Simulation summary

formula; space group; system; functional; remark; result; measured
ordered Ni2Ge0.5Si0.5; P4mm, no. 99; -; SCAN+rVV10; -; DOS within ~0.4 eV of E_F 0.294 states/eV per atom; -
Ta7WC4; Pm, no. 6; Mo at the Ta position (site 5 of 7), 1 in 14; TM; -; DOS within ~0.4 eV of E_F 0.343 states/eV per atom; -
TaNi7As2; I4/mmm; (100) surface, 3.7 Å film; hybrid DFT (HSE06); -; DOS within ~0.2 eV of E_F 0.333 states/eV per atom; -
PtAg2 (100) surface; P2/m, no. 10; 13.8 Å film; DFT (r2SCAN); -; DOS within ~0.2 eV of E_F 0.394 states/eV per atom; -
InNiGe; F-43m; -; vdW-DF3-opt2; -; "DOS within ~0.2 eV of E_F 0.347 states/eV per atom; average band velocity magnitude at E_F 9.019 10⁵ m/s"; -
4H-niobium diselenide; P-6m2, no. 187; Zr at the Nb position (site 3 of 3), 1 in 12; r2SCAN+D3(BJ); -; "lattice constant a 3.480 Å; unit cell dimension c 25.35 Å; average nearest-neighbor distance at the 6-coordinate dopant site 2.678 Å; per-atom volume change ΔV/V_0 1.186 %"; -
In3Ga3STe5; Cm, no. 8; -; HISS; -; calculated bandgap 1.5 eV; -
Hf3Co2Ga4; P-6, no. 174; Sn at the Ga position (9-fold site), 25% Sn; DFT-PBEsol; -; DOS within ~0.4 eV of E_F 0.405 states/eV per atom; -
Cd2Hg3Zn3Te8; P-4; Ga substituting for Zn (site 2 of 2), 1 in 6; DFT (r2SCAN); -; "calculated width of the largest electronic gap close to E_F 0.448 eV; calculated ε(lowest unoccupied) − ε(highest occupied) 0.000 eV"; -
2H-gold; -; substitutional Zn atom, 1 in 36; OFR2; doubtful: it includes the strain energy of another functional's geometry; substitutional energy -0.6 eV; -
3R-silver nickelate; -; -; DFT-PBEsol; doubtful: it relaxed to a cell whose proportions differ from the given one's by over 8%; mean atomic volume 11 Å³ per atom; volume 11.45 Å³/atom (diffraction)
Sr2CoWO6; I4/m; (100) surface, 8.3 Å film; DFT (r2SCAN); not the ground state; largest local magnetic moment (spin contribution) 2.470 Bohr magnetons; -
zeta′-Au5Sn; -; Re at the Au position (next to 10 Au and 2 Sn), 1 in 20; DFT (r2SCAN); -; DOS within ~0.4 eV of E_F 0.380 states/eV per atom; -
beryllium oxide; P4_2/mnm, no. 136; Si at the Be position, 1 in 16; hybrid DFT (HSE06); doubtful: it includes the strain energy of another functional's geometry; substitutional energy 6.5 eV; -
Sc5Si6; P2/m, no. 10; Mg at the Sc position (site 2 of 3), 1 in 20; HISS; -; DOS within ~0.4 eV of E_F 0.309 states/eV per atom; -
CaMg6Y; P4/mmm; -; WC; -; DOS within ~0.4 eV of E_F 0.759 states/eV per atom; -
Fe4PtNi; -; (110) film, about 8 Å thick (on the ordered crystal's own axes), with Cu for the outermost Fe; DFT-PBEsol; -; "DOS within ~0.2 eV of E_F 0.751 states/eV per atom; spin polarization near the Fermi level -51.81 %; largest local magnetic moment (spin contribution) 2.739 Bohr magnetons"; -
GdTlS2; R-3m; -; DFT-PBEsol; -; largest local magnetic moment (spin contribution) 6.922 Bohr magnetons; -
Mg3HfTi2N6; C2/m; -; PET-OMAD-S+D3(BJ) (machine-learned potential); -; bulk modulus 212 GPa; -
Hf2ZrNbN3 (11-20) surface; R3m, no. 160; 7.9 Å film; DFT-PBEsol; -; work function 3.4 eV; -
YbCdGe; P31m, no. 157; neutral Cd antisite on the Ge site (next to 6 Cd and 3 Yb), 27-atom cell, from the pure elements; DFT (r2SCAN); doubtful: it includes the strain energy of another functional's geometry; E_f 0.8 eV; -
Ba2Sr2CuAgSb2; P-4m2; -; revPBE0; -; calculated bandgap 1.1 eV; -
TiMoTe4; P-3m1; Se substituting for Te (site 1 of 4), 1 in 24; r2SCAN+rVV10; -; DOS within ~0.4 eV of E_F 0.304 states/eV per atom; -
MgCd3Hf4Pt6; Pm; -; hybrid DFT (HSE06); -; "DOS within ~0.4 eV of E_F 0.304 states/eV per atom; ΔE_mix vs. R3m Mg2Hf2Pt3 and R3m Cd2Hf2Pt3 7.230 meV per atom"; -
SrGaBi (110) surface; Pnma, no. 62; 8.4 Å film; rev-vdW-DF2; -; calculated bandgap 0.0 eV; -
NaCl-type yttrium monosulfide (001) surface; -; 10.9 Å film; mBEEF; -; DOS within ~0.2 eV of E_F 0.493 states/eV per atom; -
Ti2VMo2; R-3m; (0001) surface, 9.0 Å film; GAM; -; work function 3.3 eV; -
VCo4Al5; P4/mmm; (110) surface, 7.9 Å film; DFT (r2SCAN); -; specific surface energy 2.4 J m-2; -
Zr3Ti2Ir3; P6_3/mcm, no. 193; neutral Ti antisite on the Ir site, 32-atom cell; vdW-DF3-opt1; -; DOS within ~0.4 eV of E_F 1.066 states/eV per atom; -
Ga8Te4Se3S; P1, no. 1; Bi at the Se position (site 2 of 3), 1 in 6; DFT (LDA); doubtful: it includes the strain energy of another functional's geometry; substitutional energy 1.7 eV; -
sodium peroxide (010) surface; Immm, no. 71; 9.7 Å film; DFT-PBEsol; -; calculated bandgap 1.6 eV; -
Nb2Se3; P3m1, no. 156; sheet, 3 layers; rVV10; doubtful; work function 5.3 eV; -